Simulation summary

HSE06@PBE gives InTe (P63/mmc) a calculated direct gap Eg,dir of 0.937 eV. As measured, InTe (P63/mmc) has a band gap of 2.1 eV (film, 1 layer, scanning tunnelling spectroscopy).
HSE06@PBE gives Zn2MgO3 (Imm2) a calculated direct gap Eg,dir of 3.272 eV. Experiment gives Zn2MgO3 (alloy, P63mc) a band gap of 3.99 eV (film, optical transmission).
PBE+D3(BJ) gives a sheet of CdCl2 (R-3m) (2-layer) a calculated direct gap Eg,dir of 3.748 eV. As measured, bulk CdCl2 (R-3m) has a band gap of 6.4 eV (single crystal, near-normal-incidence reflectance).
PBE+D3(BJ) predicts that a sheet of TlGaS2 (P3m1) (1 layer) has a calculated direct gap Eg,dir of 1.136 eV. In the lab, bulk TlGaS2 (monoclinic, C2/c) shows a smallest direct gap of 2.62 eV (single crystal, low temperature, exciton peak plus estimated exciton binding energy, exciton absorption).
HSEsol gives the (100) surface of stishovite (SiO2) (P42/mnm) (14.7 Å film) a calculated direct gap Eg,dir of 6.479 eV. Experiment gives bulk SiO2 (P42/mnm) an optical gap of 8.75 eV (single crystal, 290 K, optical absorption threshold).
WC predicts that wurtzite AlSb (P63mc) has a calculated direct gap Eg,dir of 0.994 eV. When AlSb (F-43m) is measured, the smallest direct gap is 2.3 eV (300 K).
WC gives the (001) surface of rock-salt ScN (Fm-3m) (6.8 Å film) (remark: doubtful: the gap is so narrow that the bands may be crossed or inverted) a calculated direct gap Eg,dir of 0.088 eV. Measurements on bulk ScN (rock-salt, Fm-3m) find a smallest direct gap of 2.1 eV.
HSE06@PBE predicts that PtCs2C2 (11-20) (P-3m1) (5.8 Å slab) has a calculated direct gap Eg,dir of 1.944 eV.
GGA-PBE gives Sc2O3 (0001) (P-3m1) (11.1 Å slab) a calculated direct gap Eg,dir of 4.039 eV. Measurements on bulk Sc2O3 (cubic, Ia-3) find a band gap of 6.0 eV.
HSE03 predicts that PdPtSe4 (P21/c) has a calculated direct gap Eg,dir of 1.193 eV.
PBE+D3(BJ) predicts that a sheet of ordered In0.5Ga0.5Se0.5Te0.5 (R3m) (2-layer) has a calculated direct gap Eg,dir of 0.312 eV.
LDA predicts that antifluorite PtK2Cl6 has a calculated direct gap Eg,dir of 1.310 eV.